Simulation summary

compound; space group; system; measured; functional; remark; result
Bi(TeO3)I; P21/c; -; -; r2SCAN+rVV10; -; "density 6.81 g/cm³; energy above competing phases -5 meV/atom; cohesive energy 3.62 eV/atom"
ordered Hf0.5Zr2.5N2; C2/m; -; -; DFT-r2SCAN; -; "spread of the superconducting gap over the Fermi surface in r2SCAN 43 %; coherence length without defects in r2SCAN 94 nm; London penetration depth without defects in r2SCAN 73 nm; product of λ and the phonons' mean square energy in r2SCAN 645 meV²; logarithmic mean energy of the phonons that couple in r2SCAN 22.4 meV"
Na3Zn2SbO6; C2/m; temperature: 300, mass of: Na, mass: 6.9; -; Boltzmann equation in r2SCAN, with Na's mass set to 6.9; -; "share of the lattice thermal conductivity that is tunnelling between modes at 300 K by the Boltzmann equation in r2SCAN, with one element's mass changed 9.86 %; share of the heat-carrying phonons' scattering that is by four-phonon collisions at 300 K by the Boltzmann equation in r2SCAN, with one element's mass changed 6.7 %; free path beyond which half of the heat is carried at 300 K by the Boltzmann equation in r2SCAN, with one element's mass changed 23.3 nm; lattice thermal conductivity along a at 300 K by the Boltzmann equation in r2SCAN, with one element's mass changed 6.23 W/(m K); lattice thermal conductivity along b at 300 K by the Boltzmann equation in r2SCAN, with one element's mass changed 5.94 W/(m K); lattice thermal conductivity along c at 300 K by the Boltzmann equation in r2SCAN, with one element's mass changed 4.56 W/(m K)"
ZrPtSi; Pnma; -; volume 16.17 Å³/atom (295 K, diffraction); DFT-r2SCAN; -; volume 16 Å³/atom
Ni7Cu; Fm-3m; -; -; DFT-r2SCAN; -; "shear modulus 95 GPa; Young's modulus 249 GPa"
(11-2) Ba3Pt2Zn2As4 surface; C2/m; -; -; DFT-r2SCAN; -; surface energy 0.5 J/m2
CsGdZnO3; Cmcm; -; -; DFT-r2SCAN; -; "largest atomic moment 6.86 μB; magnetisation 0.00 T; lead of parallel spins over the best other order -3 meV per magnetic atom"
Al2SnO4; Ama2; -; -; HSEsol; -; net moment 0.0 μB/atom
(11-20) Zr9Mo4O3 surface; P63/mmc; -; -; DFT-r2SCAN; -; surface energy 2.0 J/m2
Si; Ia-3; -; "density 2.559 g/cm³ (Si-III (gamma), cubic, metastable, after pressure release); Si (Fd-3m): cohesive energy 450 kJ/mol, or 4.66 eV per atom (heat of vaporisation)"; DFT-r2SCAN; -; "density 2.55 g/cm³; energy above competing phases 189 meV/atom; cohesive energy 4.48 eV/atom; states at Fermi level 0.04 per eV per atom"
orthorhombic ZnSnN2; Pna21; -; -; r2SCAN+rVV10; -; lattice thermal conductivity in its best direction at 300 K by the Boltzmann equation in r2SCAN 48.59 W/(m K)
Cu2ZnIn2S5; Cm; -; -; AMSET without the carriers' screening of phonons (r2SCAN's bands fitted to HSE06's, with spin-orbit coupling); -; "share of polar phonons in the pure crystal's scattering of electrons at 600 K 95 %; ratio of the best axis's peak power factor with electrons at 600 K by AMSET to the worst axis's at that doping 1.1; peak power factor with electrons at 600 K by AMSET along the best axis 6.1 μW/(cm K²); conductivity with 10¹⁹ electrons per cm³ at 600 K by AMSET 183 S/cm; mobility with 10¹⁹ electrons per cm³ at 600 K by AMSET 115 cm²/(V s)"
2H-silver gallate; P63/mmc; -; -; r2SCAN's bands fitted to HSE06's (with spin-orbit coupling); -; band gap of the bands used, in HSE06 with spin-orbit coupling 2.05 eV
LiV4O10; Pmn21; -; -; r2SCAN+U; -; theoretical least direct gap 0.54 eV
(001) RbCuBr2 surface; C2/c; -; -; r2SCAN+rVV10; -; surface energy 0.2 J/m2
Ba4Zn3Ga5; P-6m2; -; -; DFT-r2SCAN; -; "width of the hyperbolic range of photon energy 0.00 eV; chroma C* 14; lightness L* 72; redness a* 11; yellowness b* 9; least plasma energy over polarisations 0.58 eV"
Co4GaGe3; R3; -; -; DFT-r2SCAN; -; energy of formation -0.1 eV/atom
(001) ordered Mg0.25Cd0.5Zn0.25Te surface; I-4; -; -; r2SCAN+rVV10; -; surface energy 0.6 J/m2
α-magnesium orthogermanate; -; -; -; DFT-r2SCAN; -; "lattice thermal conductivity along a at 300 K by the Boltzmann equation in r2SCAN 5.31 W/(m K); lattice thermal conductivity along b at 300 K by the Boltzmann equation in r2SCAN 9.01 W/(m K); lattice thermal conductivity along c at 300 K by the Boltzmann equation in r2SCAN 10.09 W/(m K); free path beyond which half of the heat is carried at 300 K by the Boltzmann equation in r2SCAN 34.9 nm; mean lattice thermal conductivity with one isotope of each element at 300 K by the Boltzmann equation in r2SCAN 8.37 W/(m K); share of the heat-carrying phonons' scattering that is by four-phonon collisions at 300 K by the Boltzmann equation in r2SCAN 5.9 %"
TmAg2In; Fm-3m; -; volume 20.24 Å³/atom (diffraction); DFT-r2SCAN; -; volume 20 Å³/atom
(30-1) Cu2ZnSiTe2Se2 surface; C2; -; -; DFT-r2SCAN; -; surface energy 0.4 J/m2
Sr2DyMoO6; P21/c; -; -; r2SCAN+rVV10; "4f moments left out; the magnetic order is undecided"; "largest atomic moment 0.51 μB; magnetisation 0.08 T; lead of parallel spins over the best other order 1 meV per magnetic atom"
K3DyV2O8; P-3m1; -; volume 16.38 Å³/atom (293 K, diffraction); DFT-r2SCAN; -; volume 16 Å³/atom
alpha-gallium orthophosphate; -; -; density 3.567 g/cm³ (trigonal); r2SCAN+rVV10; -; "density 3.66 g/cm³; energy above competing phases -48 meV/atom; cohesive energy 5.34 eV/atom"